When the (001) surface of beta-TaNO (P21/c) (10.3 Å film) is calculated with HSE06@PBE, the ionization potential is 7.67 eV.

When the (001) facet of manganese monogermanide (P2_13) (thickness t = 7.0 Å) is calculated with PBEsol, the total magnetic moment per atom is 1.08 μB/atom.

When Ni4Pt (C2/m) is calculated with PBEsol, the average DOS within approximately ±0.4 eV of the Fermi level is 1.551 states/eV per atom, the spin polarisation of the electronic states near the Fermi level is -65.27 % and the maximum atom-resolved spin moment is 0.718 μB.

We ran PBE on the (010) facet of Ge2IrPt (Pmc2_1) (thickness t = 12.5 Å) and found that its work function Φ is 4.79 eV.

We ran optB88-vdW on the (110) surface of W3Mo4 (C2/m) (12.9 Å film) and found that its work function Φ is 4.59 eV.

When MoNbSe4 (P-6m2) is calculated with PBE+D3(BJ), the average DOS within approximately ±0.4 eV of the Fermi level is 0.394 states/eV per atom.

We ran PBEsol on Al3CoNi2 (P-3m1) and found that its unit cell dimension a is 4.032 angstrom, its c lattice constant is 4.940 angstrom, its density ρ is 6.143 g/cm3, its ⟨dNN⟩ is 2.451 angstrom and its smallest interatomic separation is 2.443 angstrom.

We ran r2SCAN on a (100)-cut slab of Au2Y3 (~8 Å thick, outermost Au replaced by Pt) and found that its work function Φ is 3.41 eV.

We ran r2SCAN on the (001) facet of B19 IrW (thickness t = 19.4 Å) and found that its average DOS within approximately ±0.2 eV of the Fermi level is 0.741 states/eV per atom.

When SSeW (Pm) is calculated with LDA, the calculated largest energy gap near the Fermi level is 0.898 eV and the calculated E_LUMO − E_HOMO is 0.898 eV. As measured, SSeW (P3m1) has an optical gap of 1.84 eV (film, 1 layer, photoluminescence band centre).

When Al2As3GaInSb (Cm) is calculated with r2SCAN, the smallest interatomic separation is 2.453 angstrom.

When an As atom occupying a P lattice site in IrPSr (P2_13) (dopant: As, 12.5%) is calculated with PBE, the average DOS within approximately ±0.4 eV of the Fermi level is 0.250 states/eV per atom.

We ran PBE0@PBE on a 2D form of STeW (R3m) (number of layers: 2) (remark: doubtful) and found that its conduction band minimum below the vacuum level is 5.09 eV.

When the (001) surface of SnGe2O6 (C2/c) (7.9 Å film) is calculated with r2SCAN, the ionization potential is 7.47 eV.

When Ge3N8SiSn2 (Pm) is calculated with LDA, the ΔEf is -0.41 eV atom⁻¹.

When the (001) facet of MnP2Ru (P2_1/m) (thickness t = 6.0 Å) is calculated with PBEsol (remark: doubtful), the average DOS within approximately ±0.2 eV of the Fermi level is 1.138 states/eV per atom.

We ran PBE on a Ge atom occupying a Si lattice site in Cu2HgSe4Si (I-4) (substituted fraction x = 1/4) and found that its unit cell dimension a is 5.738 angstrom, its c lattice constant is 11.51 angstrom, its average distance from the dopant site to its 4 nearest neighbors is 2.460 angstrom and its ΔV/V (per-atom volumes) is 0.905 %.

We ran PBE on the (11-20) facet of FeNi (P-6m2) (thickness t = 7.4 Å) and found that its average DOS within approximately ±0.2 eV of the Fermi level is 1.041 states/eV per atom, its spin polarisation of the electronic states near the Fermi level is -66.95 % and its maximum atom-resolved spin moment is 2.893 μB.

We ran PBE on a S atom occupying a Br lattice site in BrPTi2 (P-6m2) (dopant: S, 25%) and found that its unit cell dimension a is 3.350 angstrom, its c lattice constant is 6.791 angstrom, its average distance from the dopant site to its 6 nearest neighbors is 2.607 angstrom and its ΔV/V (per-atom volumes) is -3.059 %.

We ran BLYP on a neutral H interstitial defect in ordered Sn0.125Si0.375Ge0.5 (Amm2) (32-atom supercell, referenced to the pure elements) (remark: doubtful: it includes the strain energy of another functional's geometry) and found that its formation enthalpy is 1.32 eV.

When a neutral Ta monovacancy in SSe3TaW (P3m1) (calculated in a cell of 24 atoms) is calculated with r2SCAN+D3(BJ), the average DOS within approximately ±0.4 eV of the Fermi level is 0.224 states/eV per atom.

When BaCu2Ga (R-3m) is calculated with PBE, the volume is 23.3 A^3/atom.

We ran r2SCAN on Hf2O12SnSr4Zr (P2/m) (remark: doubtful: it includes the strain energy of another functional's geometry) and found that its formation energy referenced to the Pmna phases of Sr2HfZrO6 and Sr2HfSnO6 is -5.895 meV per atom.

When Ir3Pt (Pmmn) is calculated with PBEsol, the unit cell dimension a is 2.725 angstrom, the b is 3.846 angstrom, the c lattice constant is 10.89 angstrom, the density ρ is 22.45 g/cm3, the ⟨dNN⟩ is 2.687 angstrom and the smallest interatomic separation is 2.666 angstrom.

We ran r2SCAN on the (010) facet of ordered Sc0.6In0.4N (Immm) (thickness t = 9.1 Å) and found that its ⟨dNN⟩ is 2.235 angstrom, its z_max − z_min of the slab's atomic positions is 6.937 angstrom and its smallest interatomic separation is 2.174 angstrom.

We ran r2SCAN+D3(BJ) on a neutral Te vacancy (site 2 of 6) in Bi3SbTe6 (P1) (30-atom cell, from the pure elements) and found that its formation enthalpy is 2.04 eV.

We ran PBE on the (110) facet of AlB2P3 (Cmc2_1) (thickness t = 15.5 Å) and found that its conduction band minimum below the vacuum level is 4.09 eV.

We ran PBEsol on the (11-20) facet of AuCd (P-6m2) (thickness t = 7.6 Å) and found that its surface energy γ is 0.90 J/m^2.

When GaInLi2Se4 (Pm) is calculated with PBE, the volume is 25.6 A^3/atom.

When ordered HfS1.5Se0.5 (Cm) is calculated with PBEsol+D3(BJ), the hole eff. mass (directional harmonic avg.) is 0.443 m₀, the G_Hill is 34.83 GPa, the Hill Young's modulus EH is 83.77 GPa and the Poisson's ratio (Hill) is 0.202.

When the (001) facet of γ-stannous fluoride (thickness t = 12.4 Å) is calculated with MS2, the conduction band minimum below the vacuum level is 2.38 eV.

When a (100)-cut slab of MoTa (~10 Å thick, outermost Ta replaced by Nb) is calculated with vdW-DF-cx, the average DOS within approximately ±0.2 eV of the Fermi level is 1.329 states/eV per atom.